Computed values

compound  space group  case  functional  remark  result  experiment
Al2CuISe3  Cm  -  DFT (LDA)  -  m_e* 0.16 m0  -
Ti2TaCu3  Pmmm  -  HSE12s  doubtful: it relaxed to a cell whose proportions differ from the given one's by over 8%; without LO-TO splitting  maximum zone-center phonon frequency (no LO-TO splitting) 241 cm⁻¹  -
NbRhCo4  F-43m  -  DFT-PBEsol  -  bulk modulus K 242 GPa  -
MgYZn2  Fm-3m  -  SCAN  -  electronic density of states near the Fermi level (within about 0.2 eV) 0.327 states/eV per atom; average Fermi velocity 8.253 10⁵ m/s  -
LaPdSi  P-6m2  -2.4% uniaxial strain along [1-100]  DFT-PBEsol  without LO-TO splitting  maximum zone-center phonon frequency (no LO-TO splitting) 322 cm⁻¹  -
Bi2Fe2O7  C2/m  -  vdW-DF-cx  -  total magnetic moment per atom 0.5 Bohr magnetons per atom  -
GeS2Se2Si  P2_1  -  rVV10  -  m_e* 0.80 m0  -
ordered Ge0.25Si0.75  Pmmn  biaxially strained by -1.5% in the (001) plane  MS2  -  computed E_g 0.8 eV  -
SrCu2O2  I41/amd  +0.8% uniaxial strain along [110]  DFT-r2SCAN  without LO-TO splitting  maximum zone-center phonon frequency (no LO-TO splitting) 609 cm⁻¹  -
CuInPtSc  F-43m  -  BEEF-vdW  -  electronic density of states near the Fermi level (within about 0.2 eV) 0.558 states/eV per atom; average Fermi velocity 5.425 10⁵ m/s  -
Mo5PtAl2  P-4m2  -  SevenNet-0 (machine-learned potential)  -  formation enthalpy -0.4 eV atom⁻¹  -
MgCdHg4Te6  P3m1  +0.5% biaxial strain in the (0001) plane  MN15  -  computed E_g 1.2 eV  -
Ag4CsKRb2Te4  C2/m  -  PET-OMAD-S (machine-learned potential)  -  bulk modulus K 25 GPa  -
CMgZr2  R3m  -  DFT-PBEsol  -  cell volume per atom 19 Å³/atom  -
ordered Sn0.4Si0.6  Cm  -  vdW-DF-cx  doubtful  electronic density of states near the Fermi level (within about 0.2 eV) 0.053 states/eV per atom  -
Ti3CO8  P1  -  DFT-HSE06  -  computed minimum direct band gap 5.143 eV; directionally averaged hole effective mass (harmonic mean) 3.291 m0  -
YLuO4  C2/m  -  MACE-MPA-0 (machine-learned potential)  -  G_Hill 58.60 GPa; Young's modulus (Voigt–Reuss–Hill average) 156.6 GPa; frequency of the highest optical mode at Γ in the computed cell 889.7 cm⁻¹; energy of mixing ΔE_mix (reference states: YO2 and LuO2, both in space group C2/m) 4.216 meV per atom; ν_VRH 0.336; isotropic aggregate V_P 5.769 km s⁻¹  -
BaSr2ZrAl2O9  P-3m1  -  DFT-HSE06  -  cell volume per atom 12 Å³/atom  -
BaSrOsH6  F-43m  -  DFT-HSE06  -  m_e* 0.97 m0  -
CuMg2Sn  F-43m  -  DFT-PBEsol  doubtful  average Fermi velocity 9.709 10⁵ m/s  -
MoO4Zn  C2/c  -  DFT-HSE06  -  computed E_g 4.3 eV  MoO4Zn (wolframite, P2/c): band gap = 3.22 eV
WMoRu2  Pmmm  -  DFT-PBEsol  -  cell volume per atom 14 Å³/atom  -
cubic BaO3Zr  Pm-3m  uniaxially strained by +2% along [001], zero transverse strain  GW (G₀W₀@HSE06)  -  computed E_g 5.1 eV  unstrained BaO3Zr (Pm-3m): band gap = 4.93 eV (powder, diffuse reflectance)
Cs2YbCl4  I4/mmm  at 1.5 GPa  DFT-HSE06  -  computed minimum direct band gap 2.886 eV  -
CoRuTa  P6_3/mmc  pressurized to 6 GPa  DFT (LDA)  -  cell volume per atom 13 Å³/atom  -
BiSbTe3  Cm  -  r2SCAN+rVV10  -  directionally averaged hole effective mass (harmonic mean) 0.174 m0  BiSbTe3 (R-3m): hole mass = 0.14 m_e (single crystal, cyclotron mass, field normal to sample surface, p-type metallic sample, Shubnikov-de Haas oscillations)
ScPd5P  P4/mmm  -  SevenNet-l3i5 (machine-learned potential)  -  formation enthalpy -0.8 eV atom⁻¹  -
Sb2V  I4/mcm  biaxially strained by -3% in the (110) plane  DFT-HSE06  without LO-TO splitting  maximum zone-center phonon frequency (no LO-TO splitting) 302 cm⁻¹  -
In4As2PSb  I-4  +2% biaxial strain in the (001) plane, other dimensions held  r2SCAN+D4  -  computed E_g 0.0 eV  -
rock-salt SrO  Fm-3m  -2.4% uniaxial strain along [111]  DFT-PBEsol  -  ε_s 19  unstrained SrO (cubic, Fm-3m): static permittivity = 13.3
α-PbO2  Pbcn  -  vdW-DF3-opt2  -  cell volume per atom 14 Å³/atom  volume = 13.49 Å³/atom (diffraction)
Ag2CaS4Sn  I-42m  -  r2SCAN+D3(BJ)  -  computed minimum direct band gap 1.428 eV  -